Calculated properties

1. CaIn2Sb (calcium indium antimonide) (P4/mmm, No. 123), at 1.5 GPa: PBEsol volume 25.0 Å³ per atom
2. ScAg3As2O8 (C2/m, No. 12), +0.8% biaxial strain in the (100) plane: HSE06 volume 13.7 Å³ per atom
3. gold(III) chloride (AuCl3) (P21/c, No. 14), +1% biaxial strain in the (001) plane: r²SCAN+D3(BJ) volume 26.1 Å³ per atom [lab value: unstrained AuCl3 (P21/c): volume 26.81 Å³/atom (diffraction)]
4. intermetallic VCrFe (P4/nmm, No. 129): LDA net moment 0.38 μB per atom